First-principles data

MnRuRhGa (space group R3m), at 12 GPa | DFT-PBEsol | (V − V_0)/V_0: -4.554 %
Ni8N (space group Fm-3m, cubic), spin-polarized, FM | vdW-DF-cx | electronic density of states near the Fermi level (within about 0.2 eV): 1.422 states/eV per atom | spin polarization near the Fermi level: -40.50 % | maximum local spin moment: 0.593 Bohr magnetons
SeOCl2 (space group P21/m), at 1.5 GPa | rev-vdW-DF2 | lowest photon energy hν with α ≥ 10 μm⁻¹: 2.931 eV | 589 nm reflectivity: 21.48 % | index of refraction n for 589 nm light: 2.728 | imaginary refractive index (589 nm): 0.000 | index of refraction n for 193 nm light: 1.563 | imaginary refractive index (193 nm): 0.459
AuTlI4 (space group C2/m, monoclinic), pressure: 1 GPa | DFT-PBEsol | mean atomic volume: 36.0 Å³ per atom
Ge2N2O (space group Cmc21), +2% uniaxial strain along [010] | DFT-PBEsol | static relative permittivity: 7.6
NbMn8Ru3 (space group P3m1, trigonal) | DFT-PBEsol | heat of formation: -0.12 eV per atom
MgSc2SiO6 (space group R-3) | DFT (LDA) | bulk modulus B: 161 GPa
delta-Pd2Al3 (space group P-3m1, trigonal) | DFT (r2SCAN) | mean atomic volume: 15.9 Å³ per atom
Mg2Ge3ZnS6 (space group P2/m, monoclinic), at the lattice parameters of Mg2Cd3ZnS6 | DFT (r2SCAN) | average nearest-neighbor distance: 2.662 Å | ⟨d⟩ from the Ge site to its 6 NNs: 2.681 Å
okayamalite (Ca2B2SiO7), uniaxial strain ∥ [100]: +2% | DFT (r2SCAN) | theoretical lowest direct bandgap: 6.605 eV
C2H5F6N2As (space group P21/c, monoclinic) | HSE06+D3 | theoretical energy band gap: 7.65 eV
Au5Sn4Bi (space group P3m1) | LDA+SOC | electronic density of states near the Fermi level (within about 0.2 eV): 0.354 states/eV per atom
Hf3TaAl2C2 (space group P-3m1, trigonal), P-3m1 chemical order, 0% hetero-pairs | DFT (r2SCAN) | mean atomic volume: 15.9 Å³ per atom
WFe2Ni (space group P4/mmm, tetragonal), +0.8% (001) biaxial strain | DFT-PBEsol (remark: doubtful: the k-mesh, or the interpolation on it, may be too coarse) | spin-orbit-induced magnetic anisotropy energy (positive for an easy axis): 0.078 meV per atom | MAE density (easy axis if positive): 1.087 MJ/m³
LaIr2 (space group Fd-3m, cubic) | CHGNet 0.3.0 (machine-learned potential) | G_VRH: 24.26 GPa | VRH Young's modulus: 69.39 GPa | c11: 196.8 GPa | c12: 149.7 GPa | c44: 24.73 GPa | isotropic Poisson ratio (VRH): 0.430
TiCoPtAl (space group Pmma, orthorhombic), uniaxial strain ∥ [010]: +1.5% | hybrid DFT (HSE06) | theoretical energy band gap: 0.00 eV
C7H9N (space group Fdd2, orthorhombic), pressure: 1 GPa | rVV10 | mean atomic volume: 8.3 Å³ per atom [observed: C7H9N (Fdd2) at ambient pressure: volume 9.48 Å³/atom (120 K, diffraction)]
cadmium telluride (space group Pnma, orthorhombic), at the lattice parameters of HgTe | HSE06+D3(BJ) | theoretical lowest direct bandgap: 1.762 eV [observed: unstrained CdTe (zinc blende, F-43m): band gap 1.5 eV]
MnNi3S4 (space group P-43m), on the lattice of ZnNi3S4 | DFT-PBEsol | electronic density of states near the Fermi level (within about 0.2 eV): 0.572 states/eV per atom
Ge3Si6C (space group R3m, rhombohedral), +2% (0001) biaxial strain | PET-OMAD-S (machine-learned potential) | mean atomic volume: 19.2 Å³ per atom
LiAgIn2Sn2Se8 (space group Imm2, orthorhombic) | DFT (r2SCAN) | electron effective mass m*: 0.14 m_0
Lu5SbBi4 (space group I4/m, tetragonal) | DFT-PBEsol | electronic density of states near the Fermi level (within about 0.2 eV): 0.159 states/eV per atom
Co3PdNi4 (space group C2/m, monoclinic), -1% (100) biaxial strain | EAM (force field) | mean atomic volume: 11.5 Å³ per atom
zirconium diselenide (space group R-3m, rhombohedral) | DFT (LDA) | G_VRH: 16.72 GPa | VRH Young's modulus: 43.58 GPa | c11: 115.3 GPa | c12: 25.34 GPa | c13: 13.94 GPa
Hf5TiRh8In2 (space group P2/m, monoclinic), -2.4% (100) biaxial strain | DFT (r2SCAN) | distance from indium to the furthest atom in its first coordination sphere: 3.195 Å | ε_⊥ (normal to the (100) plane): 3.499 %
TaPd8 (space group I4/mmm, tetragonal) | SCAN | electronic density of states near the Fermi level (within about 0.2 eV): 0.749 states/eV per atom
C14H8O2 (space group P21/c, monoclinic), pressure: 0.5 GPa | HSE06+D3 | electron effective mass m*: 2.73 m_0
α-boron, +1.6% (11-20) biaxial strain | LMBJ | theoretical lowest direct bandgap: 2.079 eV [observed: B (amorphous): smallest direct gap 1.38 eV (film, from spectral dependence of imaginary permittivity, optical constants)]
RbB3S5 (space group P1, triclinic), at the lattice parameters of KB3S5 | BLYP+D3(BJ) | electron effective mass m*: 1.10 m_0
V2Cr2C3 (space group C2/m, monoclinic) | DFT (r2SCAN) | heat of formation: -0.32 eV per atom
Fe5GaGe2 (space group I4/mmm) | PET-OMat-S (machine-learned potential) | G_VRH: 75.84 GPa | VRH Young's modulus: 196.8 GPa | c11: 236.9 GPa | c12: 130.0 GPa | c13: 128.2 GPa | c33: 212.9 GPa
Pt2In3 (space group P-3m1, trigonal), uniaxial strain ∥ [0001]: -4.5% | vdW-DF3-opt2 | electronic density of states near the Fermi level (within about 0.2 eV): 0.247 states/eV per atom